Simulation summary

HSE predicts that Li3LaO3 (space group P63/mmc) (remark: without LO-TO splitting) has a highest optical phonon frequency at Γ of 882 cm^-1.
r2SCAN+rVV10 predicts that NaBO2 (space group Cmc21) (remark: without LO-TO splitting) has a highest optical phonon frequency at Γ of 1469 cm^-1.
r²SCAN predicts that Ba2Br6Ca (space group Immm, no. 71) (remark: without LO-TO splitting) has a highest optical phonon frequency at Γ of 132 cm^-1.
r2SCAN+rVV10 gives F4O12Te7 (space group C2, no. 5) (remark: without LO-TO splitting) a highest optical phonon frequency at Γ of 793 cm^-1.
r2SCAN+rVV10 predicts that MgPbSe2 (space group Pmmn, no. 59) (remark: without LO-TO splitting) has a highest optical phonon frequency at Γ of 231 cm^-1.
r²SCAN gives Li2Rb2Te4Zr (space group C2/m, no. 12) (remark: without LO-TO splitting) a highest optical phonon frequency at Γ of 360 cm^-1.
r²SCAN gives As2CuLiTh (space group P3m1, no. 156) (remark: without LO-TO splitting) a highest optical phonon frequency at Γ of 427 cm^-1.
r2SCAN+rVV10 predicts that double perovskite Ba2O6SbY (remark: without LO-TO splitting) has a highest optical phonon frequency at Γ of 770 cm^-1.
r²SCAN gives F6LiNaRa2 (space group P4/mmm, no. 123) (remark: without LO-TO splitting) a highest optical phonon frequency at Γ of 511 cm^-1.
r2SCAN+rVV10 gives GeHgTe4Tl2 (space group I-42m, no. 121) (remark: without LO-TO splitting) a highest optical phonon frequency at Γ of 216 cm^-1.
r2SCAN+D4 gives ClRhTe (space group C2/m, no. 12) (remark: without LO-TO splitting) a highest optical phonon frequency at Γ of 249 cm^-1. In the lab, ClRhTe (C2/m) shows a highest zone-centre phonon of 252 cm⁻¹ (powder, film, 295 K, far-infrared transmission).
r²SCAN predicts that O25PTa9 (space group P4/n, no. 85) (remark: without LO-TO splitting) has a highest optical phonon frequency at Γ of 1110 cm^-1.